Calculated properties

crystal; space group; system; functional; remark; result; expt.
trigonal copper hafnium arsenide Cu₂HfAs₂; P3̄m1; Heᵢ[0] defect, 30-atom cell; r2SCAN meta-GGA; -; largest displacement magnitude among host-lattice atoms 0.077 Å; -
rutile TiO2; P42/mnm; Sr substituting for Ti, 1 in 16; HSE06 hybrid DFT; doubtful; "calculated widest DOS gap near the Fermi level EF 1.603 eV; total magnetic moment per cell 2 Bohr magnetons"; undoped TiO2 (rutile, P42/mnm): band gap = 3.05 eV (298 K)
Ge₃N₄O₃Y₂; -; (100) film, about 8 Å thick (on the ordered crystal's own axes), with P for the outermost N; DFT-LDA; -; EA 5.21 eV; -
Zr2CrTi2Mn; Cmcm; -; PET-OMat-S (machine-learned potential); doubtful: the cell and its end members may not have kept one structure; mixing enthalpy with respect to P63/mmc Zr₂CrMn₃ and P63/mmc Zr₂CrTi₃ -33.72 meV per atom; -
orthorhombic intermetallic PrAuAl; Pnma; -; GGA-PBEsol; -; "density of states within about 0.4 eV of the Fermi energy 2.454 states/eV per atom; spin polarization near EF 71.61 %; maximum spin magnetic moment on a single atom 2.094 Bohr magnetons"; -
hexagonal intermetallic MgPd₂Ga; P6₃/mmc; Ge_Ga defect, 1 in 8; PET-OMAD-S (machine-learned potential); -; energy of substitution 0.13 eV; -
Hf2CuSi4; Cmcm; (001) surface, 7.3 Å film; HSE06 hybrid DFT; -; electron work function 4.29 eV; -
Sr3PdSn3Bi2; P-62m; (10-10) surface, 7.1 Å film; r2SCAN meta-GGA; -; density of states within about 0.2 eV of the Fermi energy 0.239 states/eV per atom; -
tetragonal intermetallic YZrCo₂; P4/mmm; -; DFT-LDA; -; net spin moment 0.00 μB per atom; -
Mg6RhAg; I4/mmm; -; PET-OMat-S (machine-learned potential); without LO-TO splitting; highest phonon wavenumber at q = 0 (without LO–TO splitting) 261 1/cm; -
ThCuPO; P4/nmm; (100) surface, 11.6 Å film; GGA-PBEsol; -; density of states within about 0.2 eV of the Fermi energy 0.088 states/eV per atom; -
tetragonal intermetallic V₅Mo₄Rh (101) surface; P4/mmm; 8.9 Å film; r2SCAN+SOC; -; electron work function 3.65 eV; -
Zr2Sn3Se10; C2/m; neutral H interstitial, 30-atom cell; r2SCAN+D3(BJ); -; largest displacement magnitude among host-lattice atoms 0.335 Å; -
nickeline (nickel arsenide); -; -; r2SCAN meta-GGA; -; "unit cell dimension a 3.602 Å; lattice parameter c 5.008 Å"; a = 3.618, c = 5.033 Å (hexagonal NiAs-type, 300 K, powder XRD)
VW8Mo4; R-3m; (10-11) surface, 3.8 Å film; HSE06 hybrid DFT; -; density of states within about 0.2 eV of the Fermi energy 0.788 states/eV per atom; -
FrHClBr; Pm; neutral Fr vacancy, 32-atom cell, from the pure elements; HSE06 hybrid DFT; doubtful: it includes the strain energy of another functional's geometry; ΔEf 5.37 eV; -
MoSi2-type PdTi₂ (101) surface; -; 8.8 Å film; mBEEF; -; density of states within about 0.2 eV of the Fermi energy 1.026 states/eV per atom; -
NiAs-type barium monoxide; -; Gd_Ba defect, 1 in 18; r2SCAN meta-GGA; doubtful; energy of substitution -0.37 eV; -
γ-tellurium dioxide; -; P_O defect (next to 1 Te), 6.25% P; GGA-PBEsol; -; "calculated widest DOS gap near the Fermi level EF 1.180 eV; calculated HOMO-LUMO energy gap ΔEHL 0.426 eV"; undoped TeO2 (P41212): band gap = 3.58 eV (powder, 295 K, diffuse reflectance)
tetragonal intermetallic TiNb₂Cu; P4mm; vanadium substituting for Ti, 1 in 8; GGA-PBEsol; -; energy of substitution 0.42 eV; -
CsBr2; I4/mmm; (100) surface, 12.2 Å film; sX-LDA; -; ionization potential (IP) 5.91 eV; -
Ge2ZrF8; C2/m; sheet, 1 layer; rVV10; -; EA 2.57 eV; -
Rb2WClI2Br3; Fmm2; -; PET-MAD-S 1.6 (machine-learned potential); -; volume 34.3 Å^3/atom; -
tetragonal intermetallic Ba₄Sr₅Ir; I4/mmm; Irᵢ[0] defect, 30-atom cell; HSE06 hybrid DFT; -; density of states within about 0.4 eV of the Fermi energy 0.846 states/eV per atom; -
rhombohedral CuO₂Sc; -; As_Cu defect, 1 in 7; HSE06 hybrid DFT; doubtful: differences from other cells or methods may come from unequal k-meshes, smearings or other settings; maximum spin magnetic moment on a single atom 0.428 Bohr magnetons; -
hexagonal strontium gold phosphide SrAuP; P6̄m2; Ag_Au defect, 25% Ag; OFR2; -; density of states within about 0.4 eV of the Fermi energy 0.221 states/eV per atom; -
trigonal titanium tantalum vanadium carbide TiTa₂V₃C₃; P3m1; W_V defect (site 1 of 3), 1 in 12; WC; -; density of states within about 0.4 eV of the Fermi energy 0.627 states/eV per atom; -
tetragonal intermetallic Ti₄WCo₃; P4/mmm; Hf_Ti defect (next to 4 Co, 6 Ti and 4 W), 1 in 16; BEEF-vdW; -; density of states within about 0.4 eV of the Fermi energy 1.060 states/eV per atom; -
monoclinic titanium molybdenum ruthenium nitride Ti₃Mo₄RuN₈; Cm; V_N[0] defect (site 3 of 8), 32-atom cell, from the pure elements; r2SCAN+D3(BJ)+SOC; doubtful: it includes the strain energy of another functional's geometry; ΔEf 2.54 eV; -
YAgSi; Pnma; -; DFT-LDA; -; density of states within about 0.4 eV of the Fermi energy 0.271 states/eV per atom; -
orthorhombic intermetallic AgPtCuAl₅; Cmcm; -; EAM (force field); -; "polycrystalline shear wave velocity 2.534 km s⁻¹; Debye temperature from elastic constants 338.2 K"; -
CdZn4Se4Te; I-4m2; -; r2SCAN meta-GGA; -; volume 25.0 Å^3/atom; -